DFT results

triclinic CH7F5N6O2S (P-1) (under an applied pressure of 3 GPa) was studied in rVV10 (remark: doubtful), where its directionally averaged hole effective mass (harmonic mean) equals 8.177 m_0.

orthorhombic SrSO (Imm2) was studied in DFT (PBEsol), where its calculated direct gap Eg,dir equals 1.639 eV.

Within rev-vdW-DF2, triclinic C8H6O4 (P-1) (under an applied pressure of 4 GPa) is found to have a calculated VBM–CBM gap of 2.39 eV.

In the lab, unstrained MnCo2Ge (Fm-3m) shows an ordered moment of 3.25 μB (for Mn, XMCD). Within HISS, cubic MnCo2Ge (Fm-3m) ((111) in-plane biaxial strain of +2%) is found to have an average DOS within approximately ±0.2 eV of the Fermi level of 0.326 states/eV per atom, a DOS spin polarization near EF of -45.41 % and a maximum spin magnetic moment on a single atom of 4.248 μ_B.

tetragonal MnSnGe (I4mm) was studied in WC, where its average DOS within approximately ±0.2 eV of the Fermi level equals 0.504 states/eV per atom, its mean Fermi speed equals 4.943 10⁵ m/s, its DOS spin polarization near EF equals -3.03 % and its maximum spin magnetic moment on a single atom equals 2.416 μ_B.

Within DFT (PBEsol), tetragonal MnZn4Cd2 (I4/mmm) (remark: not the ground state) is found to have an average DOS within approximately ±0.2 eV of the Fermi level of 0.317 states/eV per atom, a DOS spin polarization near EF of 34.09 %, a shear modulus (VRH average) of 52.79 GPa, an isotropic Young's modulus in the Voigt–Reuss–Hill (VRH) scheme of 134.8 GPa, a C11 of 184.0 GPa and a C12 of 37.81 GPa.

Within HSEsol, trigonal Ba3La6CoCu2 (P-31m) (P-31m-ordered, unlike-pair fraction 33%) is found to have a calculated VBM–CBM gap of 0.00 eV.

La2ScGaO6 (C2/m) (on the lattice of La2ScAlO6) was studied in r2SCAN+rVV10, where its directionally averaged hole effective mass (harmonic mean) equals 1.205 m_0.